Computed values

Task: estimate the optB88-vdW result for As2 Be1 Si1 in P-6m2.
Answer: calculated bandgap energy 0.00 eV

Task: estimate the DFT (LDA) result for Mg2 O6 Si1 Ti1 in R3 (under biaxial strain of -0.8% in the (10-10) plane).
Answer: calculated bandgap energy 3.40 eV

Q: What does optB88-vdW give for Se4 Sn1 W1 in P2/m?
A: The calculated bandgap energy is 0.00 eV.

Q: What does r2SCAN+D3(BJ) give for ordered GeS0.25Se1.75 in C2 (under biaxial strain of +1.5% in the (010) plane)?
A: The calculated bandgap energy is 2.12 eV.

Experimentally, unstrained PbTe (Fm-3m) has a band gap of 0.31 eV (direct).
Q: What does HSE03 give for rock-salt lead telluride (+1.5% uniaxial deformation along [001], cell otherwise fixed)?
A: The calculated bandgap energy is 1.11 eV.

Q: What does revTPSS give for ordered Hf0.5Zr0.5O2 in R-3m (external pressure of 6 GPa)?
A: The calculated bandgap energy is 3.58 eV.

Experiment gives CuZn (Pm-3m) a band gap of 0 eV (metallic, no gap).
Task: estimate the rSCAN result for β-brass (CuZn).
Answer: calculated bandgap energy 0.00 eV

Q: What does PBE+SOC give for Rb2SbBr6 in Fm-3m?
A: The calculated bandgap energy is 0.00 eV.

Q: What does DFT-PBE give for I1 La1 S4 Sc2 in P4/mmm (-3% uniaxial deformation along [100], cell otherwise fixed)?
A: The calculated bandgap energy is 0.72 eV.

In experiments on Al0.25Ga0.75N (alloy, amorphous), the optical gap is 4.1 eV (film, from transmission cutoff near 300 nm, UV-visible transmission).
Task: estimate the PBE0 result for ordered Al0.25Ga0.75N in P3m1.
Answer: calculated bandgap energy 4.28 eV

As measured, unstrained AlP (F-43m) has a band gap of 2.45 eV (300 K, indirect absorption edge).
Task: estimate the DFT-HSE06 result for zinc-blende aluminum phosphide (under biaxial strain of +1.5% in the (001) plane).
Answer: calculated bandgap energy 2.23 eV

Q: What does HSE06@PBE give for ordered RuGe0.75Si0.25 in R3 (under biaxial strain of -0.75% in the (0001) plane) (remark: doubtful: the k-points may have missed a band edge, or a crossing of bands)?
A: The calculated bandgap energy is 0.37 eV.